compound & space group & theory & theoretical band gap [eV] & measured \\
\hline
rhombohedral LaPd$_2$Ga & R$\bar{3}$m, rhombohedral & HISS & 0.0 & - \\
orthorhombic SrPtAs & Fdd2, orthorhombic & DFT (PBEsol) & 0.0 & SrPtAs (P63/mmc): band gap = 0 eV (a metal, no gap) \\